Computed values

- orthorhombic tin(II) bromide iodide (Pnma, no. 62): the study of doping limits (r2SCAN+rVV10, against HSE06's band edges) CBM energy minus n-type Fermi-level pinning energy 1.14 eV, p-type doping limit above the VBM 0.34 eV
- KTl2CuO2 (Pnnm): optB88-vdW cell volume per atom 22.9 Å3/atom
- hexagonal GaNb2Ni3 (P63/mmc, no. 194): r²SCAN largest atomic magnetic moment 0.55 μB, magnetization 0.39 T, unsigned degree of spin polarisation at EF 41 %, magnetic energy difference ΔE = E_other − EFM (lowest-energy other order) 14 meV per magnetic atom
- Li2CuO2 (Immm): r²SCAN largest atomic magnetic moment 0.64 μB, magnetization 0.00 T, magnetic energy difference ΔE = E_other − EFM (lowest-energy other order) -4 meV per magnetic atom; vs lab value: ordered moment 0.963 μB (orthorhombic Immm, single crystal, for Cu, 2 K, single-crystal neutron diffraction), saturation moment per atom 0.198 μB (single crystal, in a saturating field, 1.45 K, pulsed-field magnetization to 60 T)
- monoclinic CdCu2Se2SiTe2 (C2, no. 5): r2SCAN+rVV10 density 5.72 g/cm³, signed distance to the hull of all other phases (positive above) 24 meV/atom, cohesion energy 3.42 eV atom⁻¹
- cubic LaPd4Y (F-43m, no. 216): r²SCAN net magnetization 0.00 μB/atom
- pyrochlore neodymium tin oxide, (110)-oriented surface: r²SCAN (remark: 4f levels left out) ionisation energy 5.86 eV
- cubic N2O4 (Im-3), (310) surface: r2SCAN+rVV10 surface energy 0.16 J m⁻²
- tetragonal silver orthosilicate (P42/n, no. 86): HSE bulk modulus K at the HSE06 level 63 GPa, shear modulus calculated with the HSE06 hybrid functional 11 GPa, HSE06 Young's modulus 32 GPa
- triclinic AuSb15Si16Te48 (P1, no. 1): r2SCAN+rVV10 elastic shear modulus 13 GPa, elastic modulus (E) 34 GPa
- orthorhombic trizirconium tetranitride (Pnma, no. 62): evGW0 calculated band-gap energy 1.97 eV; vs lab value: band gap 1.8 eV (optical absorption)
- α-bismuth orthoniobate: r²SCAN depth of the in-gap state of the self-trapped hole 1.36 eV, self-trapping energy of the hole polaron 0.332 eV
- tetragonal CuPd6Zn2 (P42/mnm, no. 136): r²SCAN B0 170 GPa
- K2Li3FeO4 (P21/c): r2SCAN+U largest atomic magnetic moment 3.71 μB, magnetization 0.00 T, magnetic energy difference ΔE = E_other − EFM (lowest-energy other order) -3 meV per magnetic atom
- RbAg3Sb2 (C2/m): r²SCAN cell volume per atom 26.8 Å3/atom
- rhombohedral DyHf4Ru5 (R-3m, no. 166): r²SCAN density 13.26 g/cm³, signed distance to the hull of all other phases (positive above) 15 meV/atom, DOS at the Fermi level 0.22 per eV per atom
- trigonal Ga3Ni2 (P-3m1, no. 164): r²SCAN density 7.98 g/cm³, cohesion energy 3.99 eV atom⁻¹, DOS at the Fermi level 0.259 per eV per atom
- rhombohedral Ba24Nb15O64V (R3m, no. 160): r²SCAN net magnetization 0.00 μB/atom
- monoclinic AuCsS3Si (C2/m, no. 12): r2SCAN+rVV10 formation enthalpy -0.93 eV atom⁻¹
- triclinic S28Si5Y12 (P1, no. 1), (100)-oriented surface: r2SCAN+rVV10 surface energy 0.80 J m⁻²
- orthorhombic ordered Ba0.25Sr0.75TiO3 (Amm2, no. 38): HSE net magnetization 0.00 μB/atom
- delafossite CuO2Rh (R-3m, no. 166), (10-11)-oriented surface: r²SCAN surface energy 1.70 J m⁻²
- orthorhombic CsHg2Pb4 (Cmmm, no. 65): r2SCAN+rVV10 density 9.72 g/cm³, signed distance to the hull of all other phases (positive above) 28 meV/atom, cohesion energy 2.23 eV atom⁻¹, DOS at the Fermi level 0.35 per eV per atom
- cubic BiLiRh2 (Fm-3m, no. 225), (331)-oriented surface: r²SCAN work function 3.90 eV